Simulation summary

crystal; symmetry; system; method; remark; result; experimental value
orthorhombic manganese tin nitride (Mn3SnN); Cmcm; -; DFT (r2SCAN); doubtful: it relaxed to a cell whose proportions differ from the given one's by over 8%; "electronic DOS in a window of about ±0.2 eV centered on the Fermi energy 0.599 states/eV per atom; electron spin polarization in an energy window around E_F -14.32 %; Voigt–Reuss–Hill shear modulus 43.62 GPa; polycrystalline Young's modulus (Hill) 100.8 GPa; maximum local spin moment 3.392 μ_B; Voigt-Reuss-Hill Poisson ratio ν_VRH 0.156"; Mn3SnN (T1 tetragonal (c/a > 1)): ordered moment = 3.5 μB (for Mn, Mn(III) site, approximate, preliminary data, neutron diffraction)
orthorhombic lutetium indium silicide (Lu2InSi2); Immm; on the lattice of Lu2AlSi2; HSEsol+SOC; -; theoretical energy gap 0.0 eV; -
monoclinic C8H7Cl4N2O2; P21/m; at 4.5 GPa; r²SCAN+D3(BJ); "doubtful: the cell may not be fully relaxed; without LO-TO splitting"; ω_max(Γ) 3560 1/cm; -
orthorhombic cobalt iron bismuth oxide (CoFeBi2O8); Cmmm; +2.25% biaxial strain in the (100) plane, other dimensions held; DFT-PBEsol; -; net magnetic moment μ 0.4 μ_B/atom; -
tetragonal NbPt2Ni intermetallic; I4/mmm; -; DFT (LDA); -; theoretical energy gap 0.0 eV; -
Sr2PtCoSi2; P-4m2; +0.8% biaxial strain in the (001) plane; SCAN; -; theoretical energy gap 0.0 eV; -
Mg2Ni3Si; R-3m; -3% uniaxial strain along [0001]; vdW-DF-C09; -; electronic DOS in a window of about ±0.2 eV centered on the Fermi energy 0.352 states/eV per atom; -
monoclinic potassium tantalum niobium oxide (K2TaNbO6); Cm; -; hybrid DFT (HSE06); -; theoretical energy gap 3.5 eV; KTa0.5Nb0.5O3 (alloy): band gap = 3.6 eV
trigonal Fe3Co2Ni5 intermetallic; P3m1; -; MVS; -; theoretical energy gap 0.0 eV; -
trigonal sodium barium lanthanum bromide (NaBaLaBr6); P3; -; mBEEF; -; theoretical energy gap 3.2 eV; -
Ba2Ir2Al7Cd; P2/m; -; DFT (r2SCAN); -; V/N 22 A^3/atom; -
hexagonal manganese rhodium nitride (Mn2RhN); P-6m2; -; hybrid DFT (HSE06); -; theoretical energy gap 0.0 eV; -
tetragonal IrCoAl2 intermetallic; P4/mmm; +3% biaxial strain in the (001) plane, other dimensions held; hybrid DFT (HSE06); -; net magnetic moment μ 0.2 μ_B/atom; -
21H-SiC; P3m1; +2% biaxial strain in the (0001) plane; hybrid DFT (HSE06); -; electron effective mass 0.44 m0; unstrained SiC (α, wurtzite, P63mc): electron mass = 0.6 m_e
triclinic C9H5F3MoO3; P1; at 2 GPa; r²SCAN+D3(BJ); without LO-TO splitting; ω_max(Γ) 3300 1/cm; C9H5F3MoO3 (P1) at ambient pressure: highest zone-centre phonon = 3126 cm⁻¹ (ATR infrared spectroscopy)
cubic lutetium copper nitride (LuCu6N8); Fm-3m; -; hybrid DFT (HSE06); -; "electronic DOS in a window of about ±0.4 eV centered on the Fermi energy 0.163 states/eV per atom; electron spin polarization in an energy window around E_F -81.05 %; maximum local spin moment 0.464 μ_B"; -